At the HSE level, CaCO<sub>3</sub> (calcium carbonate) [P2<sub>1</sub>/m, no. 11] shows a calculated minimum vertical gap between the valence and conduction bands of 6.54 eV.
At the HSEsol level, Sr<sub>2</sub>SiSe<sub>4</sub> [Pnma, no. 62] shows a mean atomic volume of 31 Å3/atom.
According to r²SCAN, LiSc2CoSi2 [P-62m] (no spin) has a formation energy from the elements of -0.7 eV per atom.
According to r2SCAN+U, Mn<sub>2</sub>Na<sub>3</sub>Sb<sub>3</sub>O<sub>12</sub> [P1, no. 1] has a mean atomic volume of 12 Å3/atom.
At the HSE level, CdCsAs [P6<sub>3</sub>/mmc, no. 194] shows a calculated minimum vertical gap between the valence and conduction bands of 0.55 eV.
According to r²SCAN, Sn<sub>2</sub>IF<sub>3</sub> [Cmcm, no. 63] has a mean atomic volume of 23 Å3/atom. Measurements on it find a volume of 22.97 Å³/atom (diffraction).
At the r2SCAN+rVV10 level, Y<sub>2</sub>C<sub>6</sub>Te<sub>3</sub> [P-3m1, no. 164] shows a mass per unit volume of 4.59 g/cm³, a decomposition energy ΔE<sub>d</sub> (compound minus competing phases) of 50 meV per atom, a cohesive energy of 6.39 eV per atom and a total DOS at the Fermi energy of 0.02 per eV per atom.
At the r2SCAN+rVV10 level, In<sub>3</sub>Rb<sub>2</sub>Sb<sub>3</sub>Te [Cm, no. 8] shows a calculated energy gap of 0.8 eV.
At the r²SCAN level, IrLiGe [P4/nmm, no. 129] shows a mass per unit volume of 8.95 g/cm³, a decomposition energy ΔE<sub>d</sub> (compound minus competing phases) of -35 meV per atom and a total DOS at the Fermi energy of 0.23 per eV per atom.
According to GGA-PBE, CaNi4B4 [P42/nmc] has a mean atomic volume of 10 Å3/atom.
At the r²SCAN level, Be<sub>6</sub>Ni<sub>21</sub>Nb<sub>2</sub> [Fm-3m, no. 225] shows a total magnetic moment per atom of 0.0 μ_B/atom.
According to HSE, LaSb3F12 [Cm] has a calculated energy gap of 6.4 eV.
At the r2SCAN+U level, Ba2HfZrO6 [Fm-3m] shows a mass per unit volume of 7.22 g/cm³ and a decomposition energy ΔE<sub>d</sub> (compound minus competing phases) of 0 meV per atom.
According to r2SCAN+U, Li<sub>2</sub>Mn<sub>2</sub>S<sub>3</sub>O<sub>12</sub> [Fmm2, no. 42] has a formation energy from the elements of -1.9 eV per atom.
According to r2SCAN+U, LiCo2O4 [C2/c] has a mass per unit volume of 4.96 g/cm³ and a decomposition energy ΔE<sub>d</sub> (compound minus competing phases) of 6 meV per atom.
At the HSE level, ScYLi<sub>6</sub>O<sub>6</sub> [R3, no. 146] shows a calculated minimum vertical gap between the valence and conduction bands of 6.66 eV.